Computed values

trigonal Li2GeSTe2 (P3m1) by PET-OMat-S (machine-learned potential) (remark: without LO-TO splitting) -> highest-frequency Γ mode without LO–TO splitting 287 cm^-1
chalcopyrite ZnSnN2, at 5 GPa by r2SCAN (remark: without LO-TO splitting) -> highest-frequency Γ mode without LO–TO splitting 685 cm^-1
TeSe3O8 (Ama2), -3% uniaxial strain along [010] by PET-OMat-S+D3(BJ) (machine-learned potential) (remark: without LO-TO splitting) -> highest-frequency Γ mode without LO–TO splitting 861 cm^-1
Al2ScGaN4 (R3m) by PBEsol (remark: without LO-TO splitting) -> highest-frequency Γ mode without LO–TO splitting 746 cm^-1
Ga2AlB2P5 (R3m) by PET-OMat-S (machine-learned potential) (remark: without LO-TO splitting) -> highest-frequency Γ mode without LO–TO splitting 747 cm^-1
cubic ReO3, at 3 GPa by PBEsol (remark: without LO-TO splitting) -> highest-frequency Γ mode without LO–TO splitting 738 cm^-1
tetragonal CoAl5 (P4/mmm) by MACE-MPA-0 (machine-learned potential) (remark: without LO-TO splitting) -> highest-frequency Γ mode without LO–TO splitting 282 cm^-1
cubic Nb3Au (Pm-3n), -0.5% biaxial strain in the (110) plane by PBEsol (remark: without LO-TO splitting) -> highest-frequency Γ mode without LO–TO splitting 239 cm^-1
trigonal AgCuF6 (P312) by r2SCAN (remark: without LO-TO splitting) -> highest-frequency Γ mode without LO–TO splitting 489 cm^-1
rhombohedral TaSe2 (R-3m), +1% biaxial strain in the (0001) plane by rVV10 (remark: without LO-TO splitting) -> highest-frequency Γ mode without LO–TO splitting 246 cm^-1
Heusler MnFe2Si, +2.4% shear strain between [110] and [001] by PBEsol (remark: without LO-TO splitting) -> highest-frequency Γ mode without LO–TO splitting 370 cm^-1
tetragonal Cd2ZnSeTe2 (I-4m2), +3.6% shear strain between [001] and [100] by r2SCAN (remark: without LO-TO splitting) -> highest-frequency Γ mode without LO–TO splitting 185 cm^-1
cubic Sr2AlTaO6 (Fm-3m), on the lattice of Ba2AlTaO6 by r2SCAN+D3(BJ) (remark: without LO-TO splitting) -> highest-frequency Γ mode without LO–TO splitting 798 cm^-1
cubic CdMgPtSb (F-43m) by N12 (remark: without LO-TO splitting) -> highest-frequency Γ mode without LO–TO splitting 209 cm^-1
tetragonal Ta4FeCo (I422) by EAM (force field) (remark: without LO-TO splitting) -> highest-frequency Γ mode without LO–TO splitting 303 cm^-1
CdZn5S4Se2 (P3m1), +3.38% shear strain between [11-20] and [1-100] by PBEsol (remark: without LO-TO splitting) -> highest-frequency Γ mode without LO–TO splitting 332 cm^-1
tetragonal GaAsO4 (I4_1/amd) by r2SCAN (remark: without LO-TO splitting) -> highest-frequency Γ mode without LO–TO splitting 925 cm^-1
hexagonal Hf3ZrV2N6 (P-6m2) by PBEsol (remark: without LO-TO splitting) -> highest-frequency Γ mode without LO–TO splitting 667 cm^-1
cubic SrHe2TiF6 (Fm-3m), on the lattice of CaHe2TiF6 by LDA (remark: without LO-TO splitting) -> highest-frequency Γ mode without LO–TO splitting 752 cm^-1
monoclinic Al2SSe2 (Cc), -2% biaxial strain in the (010) plane by PBEsol (remark: without LO-TO splitting) -> highest-frequency Γ mode without LO–TO splitting 485 cm^-1
tetragonal Ti2Ag (I4/mmm), +1% uniaxial strain along [100] by r2SCAN (remark: without LO-TO splitting) -> highest-frequency Γ mode without LO–TO splitting 296 cm^-1
tetragonal Mg2PbSiSb4 (I-4) by r2SCAN (remark: without LO-TO splitting) -> highest-frequency Γ mode without LO–TO splitting 327 cm^-1
Ti2Ru3Al (P4/mmm), +2.4% biaxial strain in the (001) plane by r2SCAN (remark: without LO-TO splitting) -> highest-frequency Γ mode without LO–TO splitting 373 cm^-1
tetragonal BaRh2GeAs (I4mm), +3% biaxial strain in the (001) plane by r2SCAN (remark: without LO-TO splitting) -> highest-frequency Γ mode without LO–TO splitting 236 cm^-1
monoclinic In4SSeTe4 (Pm), on the lattice of Sb4SSeTe4 by r2SCAN+D3(BJ) (remark: without LO-TO splitting) -> highest-frequency Γ mode without LO–TO splitting 252 cm^-1
tetragonal MgCu2GeTe4 (I-42m) by r2SCAN (remark: without LO-TO splitting) -> highest-frequency Γ mode without LO–TO splitting 262 cm^-1
hexagonal LaYO3 (P-6m2) by PET-MAD-S 1.6 (machine-learned potential) (remark: without LO-TO splitting) -> highest-frequency Γ mode without LO–TO splitting 627 cm^-1
BaNiS3 (P63/mmc) by PBEsol (remark: without LO-TO splitting) -> highest-frequency Γ mode without LO–TO splitting 360 cm^-1
Ta2Ti3Mn (R-3m) by HSE06 (remark: without LO-TO splitting) -> highest-frequency Γ mode without LO–TO splitting 350 cm^-1
hexagonal diamond Sn (P6_3/mmc) by PBEsol (remark: without LO-TO splitting) -> highest-frequency Γ mode without LO–TO splitting 190 cm^-1 [expt.: Sn (beta-Sn, body-centred tetragonal, I41/amd): highest zone-centre phonon = 125.1 cm⁻¹ (300 K, Raman scattering)]
rhombohedral LiBiTe2 (R-3m) by PBEsol (remark: without LO-TO splitting) -> highest-frequency Γ mode without LO–TO splitting 200 cm^-1
cubic BaMgIn2 (Fm-3m) by LDA (remark: without LO-TO splitting) -> highest-frequency Γ mode without LO–TO splitting 140 cm^-1